| formula | space group | system | theory | remark | ω_max(Γ) [cm^-1] | measured |
|---|---|---|---|---|---|---|
| ZnPbF6 | R-3 | +1% uniaxial strain along [1-100] | DFT (r2SCAN) | without LO-TO splitting | 545 | - |
| trigonal CoNiCuSn₂ | P3m1 | biaxially strained by +1% in the (112̄0) plane | DFT (PBEsol) | without LO-TO splitting | 271 | - |
| H4CuO2Br2 | C2/m | - | DFT (PBEsol) | not the ground state; without LO-TO splitting | 3330 | - |
| tetragonal CsMg₄P₃ | P4/mmm | - | DFT (r2SCAN) | without LO-TO splitting | 364 | - |
| tetragonal FeCd₂Ag | P4/mmm | biaxially strained by +1% in the (001) plane | HSE12s | doubtful; without LO-TO splitting | 164 | - |
| tetragonal Ni₂CuSn | I4/mmm | - | DFT (PBEsol) | without LO-TO splitting | 247 | - |
| KAu2PSe4 | I222 | at 1.5 GPa | HISS | without LO-TO splitting | 466 | - |
| orthorhombic GaAlB₂P₄ | Amm2 | - | hybrid DFT (HSE06) | without LO-TO splitting | 697 | - |
| hexagonal PbZnSSe | P6₃mc | - | r2SCAN+rVV10 | without LO-TO splitting | 261 | - |
| orthorhombic KSiO₂H | Cmcm | - | DFT (r2SCAN) | without LO-TO splitting | 2177 | - |
| monoclinic ScBr₂I | C2/m | - | rVV10 | doubtful: it relaxed to a cell whose proportions differ from the given one's by over 8%; without LO-TO splitting | 276 | - |
| trigonal InSbSSe₂ | P3m1 | +1.5% shear, axes [112̄0] and [11̄00] | r2SCAN+D3(BJ) | without LO-TO splitting | 233 | - |
| orthorhombic La₂RuCuZn₄ | Amm2 | - | DFT (PBEsol) | without LO-TO splitting | 196 | - |
| SnGe4Si | Imm2 | at 3 GPa | DFT (r2SCAN) | without LO-TO splitting | 392 | - |
| tetragonal Ga₄NP₂Sb | P4̄m2 | - | DFT-LDA | without LO-TO splitting | 444 | - |
| GaTe | R-3m | +0.75% uniaxial strain along [11-20] | rVV10 | without LO-TO splitting | 265 | unstrained GaTe (C2/m): highest zone-centre phonon = 284 cm⁻¹ (Raman scattering) |
| orthorhombic Na₂Pd₃O₄ | Immm | uniaxially strained by -1% along [001] | DFT (PBEsol) | without LO-TO splitting | 567 | - |
| trigonal MnHgSeTe | P3m1 | - | DFT (PBEsol) | not the ground state; without LO-TO splitting | 216 | - |
| cubic WGe | P2₁3 | uniaxially strained by -4.5% along [111] | hybrid DFT (HSE06) | without LO-TO splitting | 328 | - |
| MgGeN2 | R-3m | -0.5% uniaxial strain along [11-20] | DFT (PBEsol) | without LO-TO splitting | 674 | - |
| tetragonal ScTiP₂ | P4/mmm | - | hybrid DFT (HSE06) | without LO-TO splitting | 421 | - |
| monoclinic Na₂CaHfTe₄ | P2/m | biaxially strained by -1.6% in the (001) plane | DFT (r2SCAN) | without LO-TO splitting | 216 | - |
| tetragonal Ni₅SiAs | P4/mmm | - | hybrid DFT (HSE06) | without LO-TO splitting | 326 | - |
| B2 TiRu | - | uniaxially strained by -3% along [111] | SevenNet-l3i5 (machine-learned potential) | without LO-TO splitting | 194 | - |